Formula, Space group, System, Method, Remark, Result, experiment
ordered Cs0.25K0.75Cl, Pm-3m, -, PBE, -, G_Hill 8.05 GPa; VRH Young's modulus 20.57 GPa; highest Γ-point phonon frequency of the simulation cell 161.3 cm⁻¹; formation energy referenced to the Fm-3m phases of KCl and CsCl 34.00 meV atom⁻¹; Poisson's ratio (Voigt–Reuss–Hill average) 0.278; isotropic aggregate VP 3.394 km s⁻¹, -
GeSiC2, P-6m2, -, r²SCAN+D3(BJ), -, electron effective mass 0.45 m_e, -
Mo2CSi, P-6m2, -, PBE, -, volume per atom 13 Å^3/atom, -
Au3Pd, Pm-3m, on the lattice of Au3Cu, PBEsol, -, calculated bandgap energy 0.0 eV, -
zinc-blende SiGe, F-43m, -, GFN1-xTB (tight binding), -, hole effective mass (harmonic mean over directions) 0.209 m_e, -
In2AlN3, P-3m1, +2.4% uniaxial strain along [0001], PET-MAD-S 1.6 (machine-learned potential), -, volume per atom 11 Å^3/atom, -
cubic aluminium phosphide, -, "+3% biaxial strain in the (001) plane, other dimensions held", PBE, -, calculated bandgap energy 1.6 eV, unstrained AlP (F-43m): band gap = 2.5 eV
boron nitride (BN), P63/mmc, -, HSE06, -, calculated bandgap energy 2.6 eV, "BN (h-BN, P63/mmc): band gap = 5.9 eV (approximate)"
alpha-diplatinum silicide, -, -, PBEsol, -, volume per atom 15 Å^3/atom, volume = 15.49 Å³/atom (diffraction)
ordered Zr0.25Ti0.5Hf0.25N, P4mm, -, PBEsol, -, E_f -1.9 eV/atom, -
calcium cyanamide (CaCN2), R-3m, -, LDA, without LO-TO splitting, highest optical phonon frequency at Γ 2115 cm⁻¹, "highest zone-centre phonon = 2031 cm⁻¹ (powder, IR absorption)"
HfPtSi, F-43m, -, PBEsol, -, bulk modulus 175 GPa, -
Ti3AlC, Pm-3m, -, PBEsol, without LO-TO splitting, highest optical phonon frequency at Γ 709 cm⁻¹, -
ordered Ga0.5Al0.5P, R3m, on the lattice of GaAlAs2, r²SCAN, -, hole effective mass (harmonic mean over directions) 0.244 m_e, -
rock-salt calcium selenide, -, at 3 GPa, revPBE+D3(BJ), -, electron effective mass 0.34 m_e, -
antifluorite sodium telluride, -, -1.6% biaxial strain in the (001) plane, WC, -, volume per atom 31 Å^3/atom, unstrained Na2Te (Fm-3m): volume = 32.42 Å³/atom (diffraction)